Calculated properties

rock-salt CoO was studied in r2SCANh, where its unit-cell edge length a equals 4.234 angstrom. When CoO (Fm-3m) is measured, a = 4.26 Å (experimental column of Table I).
Within r²SCAN, pyrophanite (MnTiO3) in R-3 is found to have a unit-cell edge length a of 5.123 angstrom and a c-axis length of 14.231 angstrom. Experimentally, it has a = 5.137 Å (ilmenite, 298 K).
Within r2SCAN0, mullite-type BiMn2O5 is found to have an E_f of -1.72 eV per atom.
Within optB88-vdW, Heusler Pd2ZrAl in Fm-3m is found to have an E_f of -0.82 eV per atom.